{"compound": "Co1 Ru1 Sc4", "space_group": "I422, #97", "system": "(100)-oriented surface, film 15.6 angstroms in thickness", "method": "DFT (r2SCAN)", "D(E) averaged from about 0.2 eV below to about 0.2 eV above E_F [states/eV per atom]": 0.816}
{"compound": "O6 Sr3 Ti2", "space_group": "I4/mmm, #139", "method": "DFT (r2SCAN)", "cell parameter a [angstrom]": 3.908, "unit-cell edge length c [angstrom]": 20.08}
{"compound": "FrTl2Cl3", "space_group": "I4/mmm", "system": "(100) surface, 9.4 Å film", "method": "hybrid DFT (HSE06)", "ionization potential (IP) [eV]": 5.93}
{"compound": "Ti4GeSi", "space_group": "P4/mcc", "system": "(101) surface, 5.8 Å film", "method": "r²SCAN+SOC", "remark": "doubtful: it includes the strain energy of another functional's geometry", "surface formation energy [J m-2]": 2.11}
{"compound": "Ca3 In1 N1 Sb2", "space_group": "Immm, #71", "method": "HISS", "D(E) averaged from about 0.4 eV below to about 0.4 eV above E_F [states/eV per atom]": 0.054}
{"compound": "Mo2Se3Te", "space_group": "Pm", "system": "sheet, 3 layers", "method": "rVV10", "remark": "doubtful", "vacuum work function [eV]": 5.29}
{"compound": "Al2 Au8 Zn1", "space_group": "P-1, #2", "method": "PET-OMAD-S (machine-learned potential)", "remark": "without LO-TO splitting", "top zone-centre optical mode [1/cm]": 298}
{"compound": "Cl2 F2 La2 Se1", "space_group": "R-3m, #166", "method": "PET-MAD-S 1.6+D3(BJ) (machine-learned potential)", "remark": "without LO-TO splitting", "top zone-centre optical mode [1/cm]": 308}
{"compound": "S3 Sc2 Zr1", "space_group": "P63/mmc, #194", "method": "AM05", "D(E) averaged from about 0.4 eV below to about 0.4 eV above E_F [states/eV per atom]": 0.477}
{"compound": "H8N2ClF", "space_group": "F-43m", "method": "DFT (r2SCAN)", "CBM effective mass [m_e]": 0.44}
{"compound": "HfTi2Al2", "system": "(100) film, about 7 Å thick (on the ordered crystal's own axes), with In for the outermost Al", "method": "hybrid DFT (HSE06)", "D(E) averaged from about 0.2 eV below to about 0.2 eV above E_F [states/eV per atom]": 0.622}
{"compound": "Ca1 Ir1 O4", "space_group": "P21/c, #14", "method": "MACE-MPA-0 (machine-learned potential)", "Voigt–Reuss–Hill shear modulus [GPa]": 49.76, "Hill-averaged Young's modulus [GPa]": 129.0, "Poisson's ratio (Voigt–Reuss–Hill average)": 0.297, "polycrystalline P-wave velocity [km/s]": 5.087, "shear sound speed (polycrystalline) [km/s]": 2.735, "Θ_D (elastic) [K]": 393.6}
{"compound": "ordered Cd0.375Zn0.625Te", "space_group": "Pmm2, #25", "system": "neutral zinc-on-tellurium antisite defect (ZnTe) (site 2 of 6), supercell size: 32 atoms, reference: pure elements", "method": "DFT (r2SCAN)", "remark": "doubtful", "E_form [eV]": 3.42}
{"compound": "Be1 S2 Se2 Zn3", "space_group": "Cmm2, #35", "method": "DD-RSH-CAM", "calculated VBM–CBM gap [eV]": 3.74}
{"compound": "Ag2 S2 Sn1 Te1", "space_group": "Cmc21, #36", "method": "DFT (PBEsol)", "heat of formation [eV/atom]": -0.17}
{"compound": "Fe2 Mn2 Ni6 Pd1 Pt5", "space_group": "Fmm2, #42", "method": "DFT (PBEsol)", "cell volume per atom [Å³/atom]": 12.6}
{"compound": "Fe2AlB2 MAB phase", "method": "DFT (PBEsol)", "magnetic moment per atom [μB per atom]": 0.47, "expt.": "saturation moment per atom = 0.48 μB (2 K, saturation magnetisation)"}
{"compound": "I1 Pt1 Sr2", "system": "(010) surface slab, thickness: approx. 9 Å, indexing: ordered cell, substitution: Cl for outermost I", "method": "SOGGA", "vacuum work function [eV]": 2.32}
{"compound": "Se4 Sn2 Te2 Zr1", "space_group": "Cm, #8", "method": "r²SCAN+D3(BJ)", "D(E) averaged from about 0.4 eV below to about 0.4 eV above E_F [states/eV per atom]": 0.233}
{"compound": "ordered Cd0.75Hg0.25S", "space_group": "Pm, #6", "system": "magnesium substitutional on mercury (MgHg), substituted fraction x = 1/4", "method": "hybrid DFT (HSE06)", "calculated width of the largest electronic gap close to E_F [eV]": 1.922, "calculated electronic gap between occupied and empty levels [eV]": 1.922}
{"compound": "Au1 Ba1 Cu1", "space_group": "P-6m2, #187", "method": "r²SCAN+SOC", "remark": "doubtful", "D(E) averaged from about 0.4 eV below to about 0.4 eV above E_F [states/eV per atom]": 0.396}
{"compound": "TiPtGa", "space_group": "P63/mmc", "system": "(11-20) surface, 8.7 Å film", "method": "hybrid DFT (HSE06)", "calculated VBM–CBM gap [eV]": 0.00}
{"compound": "C1 Cl1 Gd2", "space_group": "R-3m, #166", "system": "(11-20)-oriented surface, film 7.3 angstroms in thickness", "method": "BEEF-vdW", "remark": "doubtful: it includes the strain energy of another functional's geometry", "surface formation energy [J m-2]": 1.06}
{"compound": "Al1 As4 Bi1 Ga2 In2", "space_group": "C2221, #20", "method": "optB88-vdW", "remark": "doubtful: it includes the strain energy of another functional's geometry", "heat of formation [eV/atom]": -0.20}
{"compound": "Al7 Cu1", "space_group": "Cm, #8", "system": "germanium substitutional on aluminum (GeAl) (next to 8 Al and 4 Cu), substituted fraction x = 1/42", "method": "hybrid DFT (HSE06)", "D(E) averaged from about 0.4 eV below to about 0.4 eV above E_F [states/eV per atom]": 0.300}
{"compound": "Fe1 N1 Ti3", "space_group": "Cmcm, #63", "system": "(110)-oriented surface, film 5.7 angstroms in thickness", "method": "DFT (r2SCAN)", "average nearest-neighbor distance ⟨d_NN⟩ [angstrom]": 2.060, "z_max − z_min of the slab's atomic positions [angstrom]": 4.644, "minimum atomic pair distance r_min [angstrom]": 1.953}
{"compound": "Pt2 Rh1 Ta3", "space_group": "P4/mmm, #123", "method": "DFT (PBEsol)", "second-order elastic constant C33 [GPa]": 463.6, "second-order elastic constant C44 [GPa]": 153.7, "Poisson's ratio (Voigt–Reuss–Hill average)": 0.310, "polycrystalline P-wave velocity [km/s]": 4.816, "shear sound speed (polycrystalline) [km/s]": 2.527, "Θ_D (elastic) [K]": 336.0}
{"compound": "Mg1 Rh1 Y2", "space_group": "P4/mmm, #123", "system": "indium substitutional on magnesium (InMg), substituted fraction x = 1/8", "method": "hybrid DFT (HSE06)", "substitution energy [eV]": -1.11}
{"compound": "Pd4 Te1", "space_group": "P-421c, #114", "system": "(001)-oriented surface, film 8.6 angstroms in thickness", "method": "r²SCAN+SOC", "calculated VBM–CBM gap [eV]": 0.00}
{"compound": "Ag1 Pd1 Zr4", "space_group": "P4/mmm, #123", "system": "(110)-oriented surface, film 9.3 angstroms in thickness", "method": "hybrid DFT (HSE06)", "calculated VBM–CBM gap [eV]": 0.00}
{"compound": "Cu3Au-type ZrPt3", "system": "(111)-oriented surface, film 6.9 angstroms in thickness", "method": "hybrid DFT (HSE06)", "D(E) averaged from about 0.2 eV below to about 0.2 eV above E_F [states/eV per atom]": 0.502}
{"compound": "Ge1 Ni1 Pd1", "space_group": "P4/nmm, #129", "system": "molybdenum substitutional on palladium (MoPd), with 25% molybdenum", "method": "DFT (PBEsol)", "D(E) averaged from about 0.4 eV below to about 0.4 eV above E_F [states/eV per atom]": 0.630}